Computed values

[MACE-MPA-0 (machine-learned potential)] TaNiAl2 (I-4m2): bulk modulus B0 = 156 GPa
[r2SCAN+D3(BJ)] NbCl2I2 (Immm): formation energy per atom = -1.2 eV atom⁻¹
[RPBE] ZrTiNbN3 (Imm2): cell volume per atom = 11 Å³ per atom
[PBE+U] Cd2TiMnO6 (P4/mmm) (remark: doubtful): DOS near EF (about ±0.2 eV) = 0.200 states/eV per atom, spin polarization P close to the Fermi level = 12.96 %
[PBEsol] SiGe5 (I-4m2), at 3 GPa (remark: without LO-TO splitting): maximum zone-center phonon frequency (no LO-TO splitting) = 408 cm⁻¹
[PBEsol] YTe (F-43m): calculated electronic band gap = 0.0 eV [observed: YTe (Fm-3m): band gap = 0 eV (a metal, no gap)]
[r²SCAN] 6H-silicon carbide: static εr = 10 [observed: static permittivity = 9.6 (6H, 298 K)]
[PBE+D3(BJ)] AsSbSeTe2 (R3m): cell volume per atom = 27 Å³ per atom
[PBE+D3(BJ)] NbWS3Se (C2/m), (100) plane strained biaxially by +1.5%: strain energy per atom = 5.601 meV per atom, average in-plane normal stress (+ tensile, − compressive) = 3.400 GPa
[rev-vdW-DF2] gamma-germanium monotelluride (Pnma): cell volume per atom = 27 Å³ per atom [observed: GeTe (Fm-3m): volume = 26.81 Å³/atom (diffraction)]
[LDA] Cu (Im-3m): DOS near EF (about ±0.2 eV) = 0.306 states/eV per atom, Fermi-surface average of vF = 10.88 10⁵ m/s
[MACE-MPA-0 (machine-learned potential)] YSc3In2N6 (Cm): bulk modulus B0 = 166 GPa
[r²SCAN] ScCo3P2 (P6/mmm): magnetic moment = 0.0 μ_B/atom
[CHGNet 0.3.0 (machine-learned potential)] La2NiAlO6 (P4/mmm): modulus of rigidity (Hill average) = 71.17 GPa, Young's modulus (Voigt–Reuss–Hill average) = 184.7 GPa, elastic stiffness coefficient c11 = 264.1 GPa, elastic stiffness coefficient c12 = 111.7 GPa, elastic stiffness coefficient c13 = 101.7 GPa, elastic stiffness coefficient c33 = 218.2 GPa
[PBE] Ru3PtTiSi5 (P4mm): formation energy per atom = -0.5 eV atom⁻¹
[PBE] Li5CdAg6Sn4 (Fmm2), -3% [001] uniaxial strain: largest Ag–ligand distance in the first coordination shell = 3.099 angstrom, strain averaged over the two transverse directions = 1.029 %